First-principles data

DFT (LDA) gives tetragonal H1 La1 O1 (space group P4/nmm, #129) a theoretical band gap of 2.14 eV.
DFT (r2SCAN) predicts that the (001) facet of tetragonal niobium chromium nitride Nb4CrN5 (space group I4/mmm, #139) (11.0 Å film) (remark: not the ground state) has a theoretical band gap of 0.00 eV.
Measurements on bulk CuInSe2 (chalcopyrite, I-42d) find a band gap of 1.04 eV (300 K). PBE+D3 gives the (110) surface of chalcopyrite CuInSe2 (space group I-42d) (6.1 Å film) a theoretical band gap of 0.69 eV.
HSE06@PBE gives a nanosheet of monoclinic Bi3 Sb1 Se2 Te4 (space group Pm, #6) (1 layer) a theoretical band gap of 1.26 eV.
DFT-PBEsol gives the (001) facet of tetragonal SnF2 (10.2 Å film) a theoretical band gap of 2.82 eV.
PBE0@PBE predicts that CdZn3Se2Te2 (space group Cmm2) has a theoretical band gap of 2.11 eV.
Measurements on bulk Zr0.5Ti0.5O2 (alloy, Pbcn) find a band gap of 3.65 eV (diffuse reflectance at room temperature). hybrid DFT (HSE06) gives the (100) facet of tetragonal ordered Zr0.5Ti0.5O2 (space group I-4m2, #119) (5.8 Å film) a theoretical band gap of 4.23 eV.
revPBE+D3(BJ) gives Li2N2S3O3 (space group C2) a theoretical band gap of 0.35 eV.
DFT-PBEsol gives the (100) surface of MgCuSe2 (space group Pmn21) (8.0 Å film) a theoretical band gap of 0.00 eV.
DFT-PBEsol gives the (110) facet of tetragonal Mn-Co-Ni compound Mn2CoNi (space group P4/mmm, #123) (4.0 Å film) a theoretical band gap of 0.00 eV.
As measured, WMoS4 (alloy, P63/mmc) has an optical gap of 1.87 eV (1 layer, reflectance contrast at room temperature). PBE+D3(BJ) predicts that a sheet of WMoS4 (space group Pm) (1 layer) has a theoretical band gap of 1.79 eV.
As measured, bulk ZnTe (F-43m) has a band gap of 2.39 eV (2 K). HSE06@PBE predicts that the (110) facet of zinc telluride ZnTe (6.4 Å film) has a theoretical band gap of 2.10 eV.